DFT results

- As₂BaCu₄ (R3̄m, #166): r2SCAN volume 17.9 Å^3/atom; vs measured: volume 18.09 Å³/atom (diffraction)
- BaIrSb (P213): r2SCAN volume 29.3 Å^3/atom
- MgAl2As2S4 (P-3m1): optB86b-vdW volume 21.9 Å^3/atom
- Rb2Bi2Cl5F3 (Amm2): r2SCAN+rVV10 volume 23.8 Å^3/atom